crystal & symmetry & method & remark & result & lab value \\
\hline
hexagonal ZrMgSe$_{2}$ & P6$_{3}$/mmc, hexagonal & SG4 & doubtful & mean electronic relative permittivity 15.74; long-wavelength refractive index (mean over directions) 3.967 & - \\
rock-salt NaBr & Fm-3m & GGA-PBEsol & - & mean electronic relative permittivity 2.935; long-wavelength refractive index (mean over directions) 1.713; birefringence (extraordinary less ordinary index) 0.000 & electronic permittivity 2.6 (NaCl structure, 290 K), refractive index 1.6412 (at 589.3 nm) \\
monoclinic PbHgMg$_{4}$Se$_{4}$Te$_{2}$ & Cm, monoclinic & GGA-PBEsol & - & mean electronic relative permittivity 6.914; long-wavelength refractive index (mean over directions) 2.630 & - \\
monoclinic PbLi$_{2}$GeS$_{3}$Se & Cm, monoclinic & LDA & - & mean electronic relative permittivity 8.448; long-wavelength refractive index (mean over directions) 2.906 & - \\
monoclinic Y$_{2}$C$_{3}$N$_{6}$ & C2/m, monoclinic & GGA-PBEsol & - & mean electronic relative permittivity 4.645; long-wavelength refractive index (mean over directions) 2.155 & - \\
trigonal TlBeSbCl$_{6}$ & P3, trigonal & EV93 & - & mean electronic relative permittivity 3.262; long-wavelength refractive index (mean over directions) 1.806; birefringence (extraordinary less ordinary index) -0.108 & - \\
Pb2TeO5 & C2/m & GGA-PBEsol & - & mean electronic relative permittivity 5.131; long-wavelength refractive index (mean over directions) 2.265 & - \\
monoclinic Bi$_{3}$In$_{3}$TeSe$_{5}$ & Cm, monoclinic & r²SCAN & doubtful & mean electronic relative permittivity 16.97; long-wavelength refractive index (mean over directions) 4.119 & - \\
In2AlGaSe3Te & Pm & AK13 & - & mean electronic relative permittivity 6.174; long-wavelength refractive index (mean over directions) 2.485 & - \\
rhombohedral BiInRb$_{2}$I$_{6}$ & R3, rhombohedral & GGA-PBEsol & doubtful & mean electronic relative permittivity 7.375; long-wavelength refractive index (mean over directions) 2.716 & - \\
Lu2Si2O7 & P43212 & r²SCAN & - & mean electronic relative permittivity 3.289; long-wavelength refractive index (mean over directions) 1.813; birefringence (extraordinary less ordinary index) -0.014 & Lu2Si2O7 (C2/m): refractive index 1.74 (Ce-doped) \\
monoclinic InAlScYN$_{4}$ & Cm, monoclinic & GGA-PBEsol & - & mean electronic relative permittivity 8.888; long-wavelength refractive index (mean over directions) 2.981 & - \\
rhombohedral CdMg$_{4}$Te$_{5}$ & R3m, rhombohedral & HLE16 & - & mean electronic relative permittivity 4.639; long-wavelength refractive index (mean over directions) 2.154; birefringence (extraordinary less ordinary index) -0.014 & - \\
tetragonal CsIBrF & I4/mmm, tetragonal & GGA-PBEsol & - & mean electronic relative permittivity 3.913; long-wavelength refractive index (mean over directions) 1.978 & - \\
monoclinic K$_{2}$RbFrBrCl$_{3}$ & Pm, monoclinic & GGA-PBEsol & - & mean electronic relative permittivity 2.526; long-wavelength refractive index (mean over directions) 1.589 & - \\
monoclinic LiNa$_{3}$H$_{4}$Se$_{4}$ & P2, monoclinic & GGA-PBEsol & - & mean electronic relative permittivity 3.166; long-wavelength refractive index (mean over directions) 1.779 & - \\
tetragonal RbCsH$_{2}$Cl$_{4}$ & I422, tetragonal & SG4 & - & mean electronic relative permittivity 2.421; long-wavelength refractive index (mean over directions) 1.556; birefringence (extraordinary less ordinary index) -0.103 & - \\
cubic Rh$_{4}$Zr$_{4}$Sb$_{3}$As & P$\bar{4}$3m, cubic & GGA-PBEsol & doubtful & mean electronic relative permittivity 16.52; long-wavelength refractive index (mean over directions) 4.064 & - \\
cubic Sr$_{4}$PoS$_{3}$ & Pm$\bar{3}$m, cubic & r²SCAN & - & mean electronic relative permittivity 4.717; long-wavelength refractive index (mean over directions) 2.172; birefringence (extraordinary less ordinary index) 0.000 & - \\
monoclinic AlCuSSe & Cc, monoclinic & HLE16 & - & mean electronic relative permittivity 5.024; long-wavelength refractive index (mean over directions) 2.241 & - \\
orthorhombic GaAlSiO$_{5}$ & Cmc2$_{1}$, orthorhombic & r2SCAN+D4 & - & mean electronic relative permittivity 3.206; long-wavelength refractive index (mean over directions) 1.790 & - \\
calcite lutetium borate & R$\bar{3}$c, rhombohedral & GGA-PBEsol & - & mean electronic relative permittivity 3.517; long-wavelength refractive index (mean over directions) 1.875; birefringence (extraordinary less ordinary index) -0.092 & - \\
monoclinic BiSr$_{3}$Ba$_{3}$Sb$_{2}$Cl$_{3}$ & Cm, monoclinic & GGA-PBEsol & doubtful & mean electronic relative permittivity 7.429; long-wavelength refractive index (mean over directions) 2.726 & - \\
calcite-type ScBO3 & R-3c & r²SCAN & - & mean electronic relative permittivity 3.626; long-wavelength refractive index (mean over directions) 1.904; birefringence (extraordinary less ordinary index) -0.083 & refractive index 1.872 (calcite type, in the basal plane) \\